TaNbRu2 (110) (P4/mmm), 4.3 Å film | rVV10 | work function 4.58 eV
zircon-type ThGeO4, Ta_Th, 1 in 6 | r2SCAN+D3(BJ) | net spin moment of the cell 1 μB
Be2Ge2AsP3 (Pm) | DFT-PBE | volume 18.5 Å³/atom
Hf2S3Se (P3m1), neutral Se vacancy, 24-atom cell | AM05 (remark: doubtful) | net spin moment of the cell 0.261 μB | largest spin moment on one atom 0.033 μB
Zn4SiGe3N8 (P1) | DFT-PBE | calculated band gap 1.83 eV
CoNiCu (100) (C2/m), 18.3 Å film | DFT (LDA) (remark: doubtful: it includes the strain energy of another functional's geometry) | surface energy 2.84 J/m2
GeSi2C2Sn (P3m1) | PET-OMAD-S (machine-learned potential) | lowest optical phonon at the zone centre (negative if imaginary) 78.93 cm⁻¹
Y3InP2N2 (P4/mmm) | DFT (LDA) (remark: doubtful: it includes the strain energy of another functional's geometry) | formation energy -1.04 eV/atom
Si2CGe (P3m1), As substituting for Ge, 1 in 9 | DFT-PBEsol | substitution energy 0.02 eV
stannite Cu2CdGeSe4, Co_Cu, 1 in 8 | TASK (remark: doubtful: the moment doesn't fit the electron count, so bands are partly filled on this k-mesh) | net spin moment of the cell 2.185 μB | largest spin moment on one atom 2.103 μB
B1 ZnO, neutral H_i, 32-atom cell | PBE+D3(BJ) | largest shift of a host atom 0.266 Å
TiMoAl6 (P4/mmm), Sc_Ti, under -1.2% of biaxial strain in the (001) plane, 1 in 4 | DFT-PBE (remark: doubtful: it includes the strain energy of another functional's geometry) | substitution energy 0.43 eV
VSe (10-10) (P63/mmc), 15.8 Å film | DFT-PBE | net magnetic moment 1.02 μB/atom
BiTeCl (P63mc), isolated sheet, 2 layers | DFT (r2SCAN) | calculated band gap 1.31 eV; vs experiment: BiTeCl (P63mc): band gap 0.77 eV (an absorption edge that doping may raise slightly, at 5 K, by infrared transmission, on thin flakes)
NbIrSi (001) (Pnma), 14.5 Å film | DFT-PBEsol | surface energy 3.15 J/m2
CsNaPdI2Br4 (I-4m2) | DFT-PBEsol | volume 32.5 Å³/atom
Ti2NbVO8 (P1), neutral H_i, 36-atom cell | DFT (r2SCAN) (remark: doubtful) | net spin moment of the cell 7 μB
θ-Al2O3 (100) (C2/m), 17.3 Å film | DFT-PBEsol | ionization energy 6.88 eV
BiSb3S3Te3, Sn_Sb (site 2 of 3) in a sheet, 1 in 6 | DFT (r2SCAN) | lattice constant a 4.145 Å | lattice constant b 7.264 Å | height between the outermost atoms 7.025 Å | mean distance from the doped site to its 6 nearest neighbours 2.891 Å | change in area per atom 0.736 %
Ga4SeS3 (Pm), neutral Ga_i, 32-atom cell, from the pure elements | PBE+D4 (remark: doubtful: it includes the strain energy of another functional's geometry) | formation energy 2.13 eV
Ga2AlAs3 (11-20) (P3m1), 8.0 Å film | CHGNet 0.3.0 (machine-learned potential) | surface energy 0.31 J/m2
CdZnAs2S6 (C2) | PBE+D3(BJ) | formation energy -0.31 eV/atom
ilmenite-type MgSnO3 (R-3) | hybrid DFT (HSE06) | calculated band gap 4.43 eV; vs experiment: MgSnO3 (phase not stated): optical gap 3.38 eV (film, direct allowed, spray-deposited from 1:1 Mg:Sn solution, annealed at 500 C, Tauc plot)
FeVTe4 (P-6m2), neutral Vac_Te (next to 3 Fe), 24-atom cell | rev-vdW-DF2 | density of states within about 0.4 eV of the Fermi level 0.781 states/eV per atom | spin polarisation near the Fermi level -39.47 % | net spin moment of the cell 7.673 μB | largest spin moment on one atom 1.435 μB
face-centered cubic Pt | DFT-PBE (remark: doubtful) | density of states within about 0.4 eV of the Fermi level 1.478 states/eV per atom
Hf2ZrTaSi8 (C222) | DFT-PBE (remark: doubtful) | energy of mixing from HfZrSi4 and HfTaSi4 in the F222 structure -1.977 meV/atom
HfZr2TiO8 (P2), F_O (site 2 of 4), 1 in 32 | DFT (r2SCAN) | lattice constant a 5.600 Å | lattice constant b 5.603 Å | lattice constant c 5.912 Å | mean distance from the doped site to its 3 nearest neighbours 2.238 Å | change in volume per atom 0.763 %
AuAg9InSn (P4mm), neutral Au_Ag (next to 8 Ag, 2 Au and 2 Sn), 24-atom cell, from the pure elements | PET-OMat-S (machine-learned potential) | formation energy -0.13 eV
MnFeCo2 (Imm2) | MEAM (force field) | volume 11.5 Å³/atom
Li2MnFeO4 (Pmm2), Mg_Li (site 2 of 2), 12.5% Mg | DFT-PBEsol | density of states within about 0.4 eV of the Fermi level 0.379 states/eV per atom | spin polarisation near the Fermi level -56.89 % | net spin moment of the cell 25 μB | largest spin moment on one atom 3.697 μB
AlTaO4 (Pbcn), (010) surface, 11.3 Å film | AM05 (remark: doubtful: it includes the strain energy of another functional's geometry) | surface energy 1.39 J/m2
CuAg3I4 (P-43m) | DFT-PBE | hole mass (harmonic mean over directions) 0.486 m_e | energy of mixing from CuI and AgI in the F-43m structure 4.678 meV/atom | shear modulus (Hill average) 7.46 GPa | Young's modulus (Hill average) 20.56 GPa | highest zone-centre vibration of the computed cell 142.0 cm⁻¹ | Poisson's ratio (Hill average) 0.379